[PET-MAD-S 1.6 (machine-learned potential)] Ga2Cu2ZrSc (P-6m2): elastic constant C44 = 67.20 GPa, Poisson's ratio (Hill average) = 0.274, longitudinal speed of sound in a polycrystal = 5.163 km/s, transverse speed of sound in a polycrystal = 2.880 km/s, elastic Debye temperature = 373.8 K
[HSE06 hybrid DFT] Ga5AlCo4Pt2 (I4/mmm): calculated band gap = 0.00 eV
[HSE06 hybrid DFT] NiFe2Mn2 (I4mm), under uniaxial strain of +0.5% in the [001] direction: volume = 14.2 Å³/atom
[TM] MgRhCu2 (P4/mmm): formation energy = -0.15 eV/atom
[AM05] Hf2Pt3Al (R-3m): formation energy = -0.96 eV/atom
[HSE06 hybrid DFT] AgCuBaO2 (C2/c): calculated band gap = 3.09 eV
[HSE06 hybrid DFT] Ra2Rb2SO2 (C2/m): highest zone-centre vibration of the computed cell = 333.2 cm⁻¹, energy of mixing from Rb2Ra2O3 and Rb2Ra2S3 in the C2/m structure = -9.768 meV/atom
[r2SCAN meta-GGA] Zn2BeSe2Te (P3m1): volume = 22.7 Å³/atom
[r²SCAN+SOC] Pt4Ge4Te3S (R3): formation energy = -0.46 eV/atom
[r2SCAN meta-GGA] AlZnRhIr (F-43m), -2.4% (110) biaxial strain (remark: without LO-TO splitting): highest zone-center phonon frequency = 359 cm-1
[MACE-MPA-0 (machine-learned potential)] InTi2N (R3m), constrained to the Hf2InN lattice: lowest optical phonon at the zone centre (negative if imaginary) = 56.09 cm⁻¹
[mTASK] B4NP2As (Pm): hole mass (harmonic mean over directions) = 0.277 m_e
[GGA-PBEsol] half-Heusler IrZrSb: formation energy = -0.96 eV/atom
[r2SCAN meta-GGA] SrAg2GaGe (I4mm): density of states within about 0.2 eV of the Fermi level = 0.377 states/eV per atom, shear modulus (Hill average) = 31.45 GPa, Young's modulus (Hill average) = 81.53 GPa, elastic constant C11 = 118.9 GPa, elastic constant C12 = 20.84 GPa, elastic constant C13 = 54.37 GPa
[optB86b-vdW] Ta2VTiO8 (Imm2): calculated band gap = 0.00 eV
[HSE06 hybrid DFT] Be2SeTe (I-42d): calculated band gap = 2.90 eV
[sX-LDA] YLaO3 (P3m1), -2.25% biaxial strain parallel to (0001), zero out-of-plane strain: calculated band gap = 5.43 eV
[rVV10] WTaS2Se2 (P3m1), +3% (0001) biaxial strain: density of states within about 0.2 eV of the Fermi level = 0.492 states/eV per atom, energy relative to the unstrained cell = 24.56 meV/atom, mean in-plane stress, positive in tension = 6.062 GPa
[r2SCAN meta-GGA] Al5GaSb6 (C222): shear modulus (Hill average) = 32.62 GPa, Young's modulus (Hill average) = 81.83 GPa, Poisson's ratio (Hill average) = 0.254, Vickers hardness (empirical estimate) = 4.925 GPa, longitudinal speed of sound in a polycrystal = 4.746 km/s
[DSH] Mo2SrBaO8 (Pm), +0.8% (100) biaxial strain: calculated smallest direct gap = 7.621 eV; vs observed: Mo2SrBaO8 (alloy, I41/a): band gap = 4.71 eV (nanostructure, UV-visible absorption)
[TM] YSrBa2 (Pmmm): density of states within about 0.2 eV of the Fermi level = 1.248 states/eV per atom, mean Fermi velocity = 2.436 10⁵ m/s
[PET-OMat-S (machine-learned potential)] Zn2MgO3 (I-4m2), at 2 GPa: volume = 12.1 Å³/atom
[HSE06 hybrid DFT] Hf2ScCu3Al6 (C2/m): formation energy = -0.39 eV/atom
[r2SCAN meta-GGA] CaBa2B2Se4S2 (P-1) (remark: without LO-TO splitting): highest zone-center phonon frequency = 826 cm-1